DFT (PBE) predicts that a 2D form of WNbTe4 has a lattice constant a of 3.604 Å, a lattice constant b of 6.246 Å, a mean distance to the nearest neighbour of 2.757 Å, a height between the outermost atoms of 3.834 Å, a shortest distance from Nb to its first shell of neighbours of 2.798 Å and a longest distance from Nb to its first shell of neighbours of 2.830 Å.
LDA (VWN) gives Zn2SSe (P-4m2) a computed band gap of 1.23 eV.
non-SCC DFTB (tight binding) gives SiO2 (Pccn) (-0.8% biaxial strain in the (100) plane) a volume of 12.9 Å³ per atom. In the lab, unstrained SiO2 (P3221) shows a volume of 12.56 Å³/atom (298 K, diffraction).
DFT (PBE) predicts that HfZrN$_2$ (P$\bar{6}$m2) has a lowest optical phonon at the zone centre (negative if imaginary) of 146.2 cm⁻¹.
DFT (PBEsol) predicts that W$_3$MoO$_{12}$ (P4) (-1.2% biaxial strain in the (100) plane) (remark: doubtful) has a mean electron mass of 0.24 electron masses.
DFT (PBEsol) predicts that AlBN$_2$ (P3m1) (at 16 GPa) has a lattice constant a of 2.791 Å, a lattice constant c of 4.601 Å, a density of 3.520 g/cm³, a mean distance to the nearest neighbour of 1.615 Å, a shortest distance from Al to its first shell of neighbours of 1.772 Å and a longest distance from Al to its first shell of neighbours of 1.856 Å.
DFT (PBEsol) predicts that TiMoAl$_4$ (Amm2) (+1% biaxial strain in the (010) plane) has a density of states within about 0.2 eV of the Fermi level of 0.648 states/eV per atom, an energy relative to the unstrained cell of 1.708 meV/atom and a mean in-plane stress, positive in tension of 1.883 GPa.
SevenNet-l3i5 (machine-learned potential) predicts that CoPtNi (P3m1) has a volume of 13.0 Å³ per atom.
DFT (PBEsol) gives CsSrCl$_3$ (Cmcm) (-0.75% biaxial strain in the (100) plane) a lattice constant a of 4.323 Å, a lattice constant b of 14.15 Å, a lattice constant c of 10.69 Å, a density of 3.318 g/cm³, a mean distance to the nearest neighbour of 2.961 Å and a shortest distance from Cl to its first shell of neighbours of 2.819 Å.
DFT-LDA gives PbNi$_2$O$_3$ (Cmmm) (at 6 GPa) (remark: doubtful) a volume of 12.1 Å³ per atom.
SevenNet-l3i5 (machine-learned potential) predicts that CaCdZn$_4$O$_6$ (Cm) has a lowest optical phonon at the zone centre (negative if imaginary) of 58.35 cm⁻¹.
PET-OMat-S (machine-learned potential) gives CrMoN$_2$ (P$\bar{3}$m1) a bulk modulus of 269 GPa.
HSE06 hybrid DFT predicts that K$_2$Zn$_6$O$_7$ (P4$_2$/mnm) (+1.5% biaxial strain in the (100) plane) has a computed smallest direct gap of 2.490 eV.
Stillinger-Weber (force field) predicts that Cd4Hg2SeTe5 (P3m1) has a shear modulus (Hill average) of 19.09 GPa, a Young's modulus (Hill average) of 50.06 GPa, an elastic constant C11 of 71.86 GPa, an elastic constant C12 of 31.42 GPa, an elastic constant C13 of 29.06 GPa and an elastic constant C33 of 74.53 GPa.
DFT (PBE) predicts that HfTiMo$_2$ (P2/m) (at 3 GPa) has a density of states within about 0.2 eV of the Fermi level of 1.096 states/eV per atom.
PET-MAD-S 1.6 (machine-learned potential) gives Ti$_2$NbN$_3$ (P$\bar{3}$m1) a shear modulus (Hill average) of 134.2 GPa, a Young's modulus (Hill average) of 343.8 GPa, an elastic constant C11 of 424.1 GPa, an elastic constant C12 of 142.1 GPa, an elastic constant C13 of 210.3 GPa and an elastic constant C33 of 386.6 GPa.
r2SCAN meta-GGA gives TiGeO$_4$ (F$\bar{4}$3m) (at 1.5 GPa) (remark: without LO-TO splitting) a top optical phonon of 1064 cm⁻¹.
WC predicts that HfTi$_3$Si$_8$ (Amm2) (remark: doubtful: it includes the strain energy of another functional's geometry) has an energy of formation of -0.62 eV per atom.
DFT (PBEsol) gives K$_4$NaCl$_5$ (R$\bar{3}$m) a computed band gap of 4.80 eV.
rev-vdW-DF2 gives MoPF (P$\bar{6}$m2) (remark: doubtful) a density of states within about 0.2 eV of the Fermi level of 1.095 states/eV per atom.
PBE+D3(BJ) gives TaYSe2Te2 (P-6m2) (with the lattice vectors of YVSe2Te2) a density of states within about 0.4 eV of the Fermi level of 0.728 states/eV per atom.
DFT (PBEsol) gives C14 Laves phase TiFe2 (P63/mmc) a volume of 11.8 Å³ per atom. In the lab, it shows a volume of 13.00 Å³/atom (diffraction).
HSE06@PBE gives Ta$_2$O$_5$ (Cmmm) (-3% biaxial strain in the (001) plane) a computed smallest direct gap of 4.448 eV. Measurements on unstrained Ta2O5 (Amm2) find a band gap of 4.0 eV (powder, diffuse reflectance).
DFT (PBEsol) predicts that In$_2$AlN$_3$ (Imm2) has a density of 6.077 g/cm³, a mean distance to the nearest neighbour of 1.981 Å, a lattice constant a of 3.360 Å, a lattice constant b of 10.15 Å, a lattice constant c of 4.784 Å and a mean distance from the N site to its 4 nearest neighbours of 2.073 Å.